1. La3CeO4 (Amm2), at 15 GPa: PBE+D3(BJ)+U magnetic moment 0.4 μB/atom
2. tetragonal barium metatitanate (P4mm), +0.8% strain applied along the [001] axis: SevenNet-l3i5 (machine-learned potential) strain energy 0.159 meV atom⁻¹, applied uniaxial stress (σ > 0 for tension) 0.462 GPa
3. Sr2BiH (P4/mmm): DFT (PBE) formation energy from the elements -0.7 eV per atom
4. TaWSe2Te2 (P3m1), -1.5% biaxial strain in the (0001) plane: PBE+D3(BJ) strain energy 4.137 meV atom⁻¹, ⟨σ∥⟩ (tension positive) -1.993 GPa
5. Cd3BN3 (P4/mmm), +1% strain applied along the [100] axis: DFT (PBEsol) cell parameter along the c axis 8.457 angstrom, density 6.998 g/cc, nearest-neighbor distance averaged over all atoms 1.889 angstrom, minimum first-shell distance around B 1.357 angstrom, d_max from B to its first coordination shell 1.357 angstrom, mean ε_trans -0.315 %
6. CuMoN2 (P63/mmc): PET-OMat-S (machine-learned potential) formation energy from the elements 0.0 eV per atom
7. SnGeSeTe (R3m): DFT (PBE) me* 0.31 m₀
8. Pb2SnTiO6 (P4/mmm): DFT (PBEsol) density 8.787 g/cc, nearest-neighbor distance averaged over all atoms 2.130 angstrom, unit-cell parameter a 4.009 angstrom, cell parameter along the c axis 7.961 angstrom, average nearest-neighbor distance at the 6-coordinate Sn site 2.025 angstrom
9. InP (indium monophosphide), +1.2% shear deformation between [110] and [001]: DFT (r2SCAN) strain energy 0.531 meV atom⁻¹, shearing stress 0.550 GPa
10. RbMgHBr2 (Pmmm): HSE06@PBE calculated bandgap 5.2 eV
11. B2 AlCo (Pm-3m): DFT (PBE) incompressibility 180 GPa; vs expt.: bulk modulus 162 GPa
12. In3Ga2AlAs6 (P-4m2), ε = +3.6% along [100], all other strain components zero: DFT (PBEsol) nearest-neighbor distance averaged over all atoms 2.538 angstrom, minimum first-shell distance around As 2.492 angstrom, d_max from As to its first coordination shell 2.655 angstrom